Computed values

With MACE-MPA-0 (machine-learned potential), we obtain for an ultrathin sheet of BiTaSe₄ in P2/m, #10 (1 monolayer) (remark: doubtful: it includes the strain energy of another functional's geometry) a formation energy of -0.51 eV per atom.

With PET-OMat-S (machine-learned potential), we obtain for ordered Al₀.₇₅Ga₀.₂₅N in P3m1, #156 a formation energy of -1.22 eV per atom.

With PET-OMAD-S (machine-learned potential), we obtain for ordered Hf₀.₂₅Zr₀.₇₅N in P3̄m1, #164 a formation energy of -1.93 eV per atom.

Calculations on TiNb₂Co₉ in Cmmm, #65 with PBE yield a formation energy of -0.20 eV per atom.

Calculations on Cr₂Tl in I4/mmm, #139 with vdW-DF-cx (remark: doubtful: it includes the strain energy of another functional's geometry) yield a formation energy of 0.63 eV per atom.

Calculations on SbI₃Cl₈ in P1̄, #2 with SevenNet-l3i5 (machine-learned potential) (remark: doubtful: it includes the strain energy of another functional's geometry) yield a formation energy of -0.47 eV per atom.

With PBE, we obtain for ordered PbS₀.₅Se₀.₅ in R3̄m, #166 a formation energy of -0.55 eV per atom.

Calculations on TiGe₃O₈ in Imm2, #44 with LDA yield a formation energy of -2.15 eV per atom.

Calculations on Ni₄AgCuSnSb in I4̄m2, #119 with PBEsol yield a formation energy of -0.12 eV per atom.

With LDA, we obtain for M'-type yttrium tantalate (remark: doubtful: it includes the strain energy of another functional's geometry) a formation energy of -3.74 eV per atom. In the lab, YTaO4 (P2/c) shows a formation enthalpy of -2067 kJ/mol (M' monoclinic, powder, 298 K, oxide melt solution calorimetry with literature oxide enthalpies).

With PET-OMat-S+D3(BJ) (machine-learned potential), we obtain for TiSnPtSe6 in Cm a formation energy of -0.59 eV per atom.

With PET-MAD-S 1.6+D3(BJ) (machine-learned potential), we obtain for ordered Cd₀.₇₅Hg₀.₂₅Se₀.₇₅S₀.₂₅ in Pm, #6 a formation energy of -0.64 eV per atom.

Calculations on LaBi₂Pb in P4/mmm, #123 with r2SCAN+SOC (remark: doubtful: it includes the strain energy of another functional's geometry) yield a formation energy of -0.61 eV per atom.

Calculations on Sn2GeSi in C2/m with MACE-MPA-0 (machine-learned potential) yield a formation energy of 0.08 eV per atom.

With r2SCAN+rVV10, we obtain for an ultrathin sheet of SnSb₂Te₄ in R3̄m, #166 (1 monolayer) (remark: doubtful: it includes the strain energy of another functional's geometry) a formation energy of -0.13 eV per atom.

With WC, we obtain for rutile hafnium oxide (remark: doubtful: it includes the strain energy of another functional's geometry) a formation energy of -3.51 eV per atom. In the lab, HfO2 (phase not stated) shows a formation enthalpy of -3.84 eV/atom (298 K).

With PBE+D3(BJ), we obtain for InGaNAs in P3m1, #156 (remark: doubtful: it includes the strain energy of another functional's geometry) a formation energy of -0.10 eV per atom.

With PBEsol, we obtain for LaRhSi3 in I4mm a formation energy of -0.90 eV per atom.

With r2SCAN, we obtain for TiNb5CrWC4 in Pm (remark: doubtful: it includes the strain energy of another functional's geometry) a formation energy of -0.48 eV per atom.

With PBE, we obtain for Ni3Sn2Sb2 in C2/m (remark: doubtful: it includes the strain energy of another functional's geometry) a formation energy of -0.06 eV per atom.

With PBEsol, we obtain for Mg₂HfSnO₆ in R3, #146 a formation energy of -2.75 eV per atom.

With MS2, we obtain for ordered Sc₀.₈In₀.₂N in R3̄m, #166 (remark: doubtful: it includes the strain energy of another functional's geometry) a formation energy of -1.60 eV per atom.

With MACE-MPA-0 (machine-learned potential), we obtain for Al5P4As in I-4 a formation energy of -0.61 eV per atom.

With PBEsol, we obtain for BaSrScTaO₆ in F4̄3m, #216 a formation energy of -3.29 eV per atom.